Computed values

## wurtzite MgO (space group P63mc, hexagonal), lattice parameters set to ZnO values
PBE results
remark: without LO-TO splitting
highest-frequency Γ mode without LO–TO splitting: 521 cm⁻¹
experiment: unstrained MgO (rocksalt, Fm-3m): highest zone-centre phonon = 396.5 cm⁻¹ (single crystal, 295 K, infrared reflectance)

## TiVO4, sheet
PBEsol results
remark: doubtful
magnetic moment: 0.17 μB per atom

## EuSn3 (space group P4/mmm)
LDA results
electronic density of states near the Fermi level (within about 0.4 eV): 0.437 states/eV per atom
maximum local spin moment: 7.025 μ_B

## NaO6YZr2 (space group Amm2, orthorhombic)
r²SCAN+D3(BJ) results
electron effective mass m*: 0.51 m_0

## CsLiPb2Cl6 (space group P4/mmm)
LDA results
formation enthalpy: -1.42 eV/atom

## As2Be2Mg (space group P-3m1, trigonal)
LDA results
mean atomic volume: 15.3 Å³ per atom

## zinc blende InP, +2% (001) biaxial strain
LDA results
mean atomic volume: 25.3 Å³ per atom
experiment: unstrained InP (F-43m): volume = 25.27 Å³/atom (diffraction)

## CGe8Si7 (space group Cm, monoclinic), at p = 4 GPa
MS2 results
electronic density of states near the Fermi level (within about 0.4 eV): 0.051 states/eV per atom

## ZrWN (space group P3m1), on the lattice of ZrWC
PBE results
electronic density of states near the Fermi level (within about 0.2 eV): 0.408 states/eV per atom
mean Fermi speed: 5.568 10⁵ m/s
direction-averaged Drude plasma frequency: 5.008 eV
intraband plasma energy for polarisation parallel to the basal plane: 4.759 eV
unscreened plasma frequency along c: 5.473 eV
orientationally averaged ρλ figure of merit: 11.76 10⁻¹⁶ Ω m²

## fluorite H2Hf (space group Fm-3m, cubic)
LDA results
remark: without LO-TO splitting
highest-frequency Γ mode without LO–TO splitting: 1310 cm⁻¹

## Rb2Li3MnO4 (space group Ibam)
r2SCAN results
maximum local spin moment: 3.530 μ_B

## Au2KRb (space group Fm-3m, cubic)
PBEsol results
lattice parameter a: 7.906 Å
density ρ: 6.969 g/cm³
mean nearest-neighbour distance: 3.423 Å
shortest K–neighbor distance in the first coordination shell: 3.423 Å
longest K–X distance (X = first-shell neighbor): 3.423 Å